Calculated properties

HfSnS4 (No. 156) by r²SCAN+D3(BJ) => calculated E_g (direct) 2.139 eV
ordered Ba0.5Ca0.5SnO3 (No. 6) by MACE-MPA-0 (machine-learned potential) => enthalpy of formation -2.29 eV per atom
ordered Zn0.25Cd0.75O (No. 221) by PBE => electronic density of states at the Fermi level N(E_F) 0.053 states/eV per atom
rock-salt YSb (Fm-3m) by PBEsol => electronic DOS in a window of about ±0.2 eV centered on the Fermi energy 0.149 states/eV per atom, polycrystalline shear modulus in the Voigt-Reuss-Hill approximation 37.72 GPa, isotropic Young's modulus in the Voigt–Reuss–Hill (VRH) scheme 94.94 GPa, elastic stiffness c11 162.7 GPa, elastic stiffness c12 16.90 GPa, elastic stiffness c44 23.47 GPa
ordered Hf1.5Ti0.5NbN3 (No. 164), (0001) plane strained biaxially by +1.5% by r2SCAN => calculated bandgap 0.00 eV
RuCoNiSi6 (No. 156), (0001) biaxial strain, ε_∥ = +3%, ε_⊥ = 0 by PET-OMat-S (machine-learned potential) => total energy per atom referenced to zero strain 22.91 meV per atom, avg. in-plane stress (+ = tension) 8.217 GPa
LaIn3 (No. 221) by PBE+SOC => calculated bandgap 0.00 eV [measured: band gap 0 eV (a metal, no gap)]
cubic double perovskite Sr2AlTaO6 by PBEsol => calculated density 6.764 g cm⁻³, ⟨d_NN⟩ 2.084 Å, unit-cell edge length a 7.778 Å, avg. NN distance at the Sr site (12 neighbors) 2.750 Å [measured: a = 7.795 Å (polycrystal)]
Hg2Zn4Se3Te3 (No. 156) by PBE => cell volume per atom 29.2 Å3/atom
InGaPSb (Pmm2) by PET-OMat-S (machine-learned potential) => polycrystalline shear modulus in the Voigt-Reuss-Hill approximation 27.40 GPa, isotropic Young's modulus in the Voigt–Reuss–Hill (VRH) scheme 69.48 GPa
RbSO2F (No. 11), (001) plane strained biaxially by +1% by LDA (remark: doubtful) => effective mass of electrons 1.84 m_0
CrTiC2 (R-3m) by LDA (remark: doubtful) => calculated bandgap 0.00 eV